First-principles data

Tersoff (force field) run on 3C-SiC in F-43m, +3% biaxial strain in the (001) plane (remark: without LO-TO splitting) finished: highest optical phonon frequency at Γ = 956 1/cm; vs measured: unstrained SiC (3C (zinc blende), F-43m): highest zone-centre phonon 797.5 cm⁻¹ (292 K, FTIR reflectance)
DFT-PBE run on α-zirconium, [0001], [1-100] shear strain component = +2.25% finished: calculated Eg = 0.00 eV; vs measured: unstrained Zr (hexagonal, P63/mmc): band gap 0 eV (a metal, no gap)
DFT-PBEsol run on GeSi2 in C2/m, #12, ε_biax = -3% in the (001) plane finished: mean in-plane stress σ∥ (positive = tensile) = -6.764 GPa
DFT-r2SCAN run on YInO3 (yttrium indium oxide) in R32, #155 finished: second-order elastic constant C33 = 202.7 GPa, second-order elastic constant C44 = 64.28 GPa, νH = 0.326, longitudinal sound velocity vl (polycrystalline) = 6.354 km/s, transverse wave speed cT in a polycrystalline solid = 3.232 km/s, Debye temperature (elastic) = 450.5 K